Computed values

According to r2SCAN+rVV10, ZrRu in Cmcm, orthorhombic has a cell volume per atom of 17.5 Å³/atom. Experiment gives ZrRu (Pm-3m) a volume of 17.16 Å³/atom (diffraction).
At the PBEsol level, Ag2IrF6 in P-31m, trigonal (remark: doubtful: the cell is unstable against strain in DFT) shows a C11 of 63.33 GPa, a C12 of 52.81 GPa, a C13 of 61.90 GPa, a C33 of 79.30 GPa and a C44 of -13.70 GPa.
According to HSE06, the K4AgCl5 (100) surface in I4, tetragonal (9.5 Å film) has a surface energy σ of 0.15 J/m^2.
At the r2SCAN+SOC level, the TiNb2CN2 (110) surface in I4/mmm, tetragonal (4.3 Å film) (remark: doubtful) shows a density of states within about 0.2 eV of the Fermi energy of 0.504 states/eV per atom.